AgF in #11 | r2SCAN | average volume per atom: 14 Å³ per atom [observed: AgF (Fm-3m): volume 14.89 Å³/atom (diffraction)]
TiFeZn in #107 | r2SCAN | ħω_p (intraband, unscreened): 3.84 eV | smallest principal Drude plasma energy ħω_p: 2.21 eV | lowest bulk plasmon energy: 15.00 eV | solar absorptance of an opaque sample: 47 % | daylight transmittance of a 10 nm film: 22 % | bandwidth of hyperbolic dispersion: 0.13 eV